Calculated properties

Within r2SCAN, the Ba1 Mg1 O2(10-10) surface [P3121] is found to have a valence band maximum below the vacuum level of 3.29 eV.

B2 C3 Th3 [Cmmm] was studied in r2SCAN+rVV10, where its mean atomic volume equals 15.7 Å^3/atom.

Within r2SCAN, HfVO4 [P2/c] is found to have a bulk modulus B_0 of 246 GPa.

Mo1 O7 Te2 [P21/c] was studied in r2SCAN, where its crystal density equals 5.13 g cm⁻³, its decomposition energy (negative if stable) equals -9 meV per atom and its E_coh equals 4.48 eV per atom.

Within r2SCAN+rVV10, CsLiSO3·2H2O [Cm] is found to have a bulk modulus B_0 of 29 GPa.

Within PBEsol+DMFT at 600 K with a fixed double counting, paramagnetic, N6 Ti4 Y1 [C2] (double counting: fixed, bands: pbesol, kelvin: 600) is found to have a calculated paramagnetic-phase band gap from dynamical mean-field theory of 0.0 eV, a mass enhancement m*/m from DFT+DMFT of 1.11, a Sommerfeld constant per formula unit calculated within DMFT of 5.9 mJ/(mol K²), a largest screened local moment along one axis from paramagnetic DMFT of 0.06 μB and a maximum DMFT instantaneous local moment √⟨m_z²⟩ of 1.38 μB.

delta-TiN was studied in r2SCAN, where its ω_log (r2SCAN) equals 33.6 meV, its λ_L (clean limit, r2SCAN) equals 33 nm, its ξ_0 (clean limit, r2SCAN) equals 49 nm, its spread of SC gap Δ(k) over the FS, r2SCAN equals 36 % and its r2SCAN product λ⟨ω²⟩ of EPC constant and mean square phonon frequency equals 1271 meV².

Within DD-r2SCANH with spin-orbit coupling, Al2 I1 Li1 Te3 [Cm] is found to have an E_g^dir − E_g (DD-r2SCANH) of 0.07 eV.

the C2 Ga1 V4(10-11) surface [P63/mmc] was studied in r2SCAN, where its surface energy γ equals 2.58 J m⁻².

The (10-10) surface of MnS [P63/mmc] was studied in r2SCAN, where its surface energy γ equals 0.71 J m⁻².

Al2 Si1 Te1 [C2/m] (spin polarization neglected) was studied in r2SCAN, where its crystal density equals 3.28 g cm⁻³ and its E_coh equals 3.73 eV per atom.

Within r2SCAN, the Mn4 Si2 Tm1(211) surface [P42/mnm] is found to have a WF of 4.10 eV.

CuAu2NbTe4 [P-42m] was studied in r2SCAN+rVV10, where its mean atomic volume equals 28.4 Å^3/atom.

the Ba2 H3 I1(10-12) surface [P-3m1] was studied in r2SCAN+rVV10, where its surface energy γ equals 0.51 J m⁻².

Ag8 Ir1 [I4/mmm] was studied in r2SCAN, where its bulk modulus B_0 equals 121 GPa.

Within r2SCAN+rVV10, the C22H4O2F8(001) surface [P-1] is found to have a valence band maximum below the vacuum level of 6.42 eV.

the B31 RhGe(011) surface was studied in r2SCAN, where its WF equals 4.57 eV.

Measurements on Rh2MnPb (Fm-3m) find a saturation moment per atom of 1.03 μB (saturation magnetisation). Heusler Rh2MnPb was studied in r2SCAN, where its net magnetic moment μ equals 1.26 μB per atom.

Within r2SCAN, Ca1 Zn2 [P63/mmc] is found to have a mean atomic volume of 19.5 Å^3/atom.

Within r2SCAN+rVV10, the (11-22) surface of AsF5 [P63/mmc] is found to have a surface energy γ of 0.11 J m⁻².

Cu7 Mn11 O24 [P1] was studied in r2SCAN+U, where its rigidity modulus equals 58 GPa and its tensile modulus equals 157 GPa.

Measurements on MoTe2 (P63/mmc) find a volume of 24.96 Å³/atom (diffraction). 2H-MoTe2 [P63/mmc] was studied in r2SCAN+rVV10, where its mean atomic volume equals 25.7 Å^3/atom.

Within r2SCAN, CrB-type ScSi [Cmcm] is found to have a rigidity modulus of 76 GPa and a tensile modulus of 185 GPa.

Within r2SCAN, the (110) surface of TaNbTc2 [Fm-3m] is found to have a surface energy γ of 3.08 J m⁻².

Within r2SCAN, Fe6 Ge2 Si1 [P-62m] is found to have a rigidity modulus of 68 GPa and a tensile modulus of 180 GPa.

As1 Ru1 Te1 [P21/c] was studied in r2SCAN, where its net magnetic moment μ equals 0.00 μB per atom.

Within r2SCAN, Ir5 Sn7 [I4mm] is found to have a crystal density of 12.44 g cm⁻³, a decomposition energy (negative if stable) of 3 meV per atom, an E_coh of 5.14 eV per atom and a N(E_F) of 0.35 per eV per atom.

Within r2SCAN, In1 Sc1 Te3 [Cmc21] is found to have a bulk modulus B_0 of 19 GPa.

C2 Ge1 V3 [P63/mmc] was studied in r2SCAN, where its mean atomic volume equals 10.8 Å^3/atom.

Within the RPA on formation and cohesion (on r2SCAN's orbitals), Ti3GeC2 MAX phase is found to have a cohesive energy E_coh from ACFDT-RPA of 6.20 eV per atom.

Within r2SCAN, the (0001) surface of ScIn3S6 [R3] is found to have a surface energy γ of 0.27 J m⁻².

Al1 Fe1 H6 Na1 [P312] was studied in HSE06, where its calculated lowest direct bandgap equals 3.51 eV.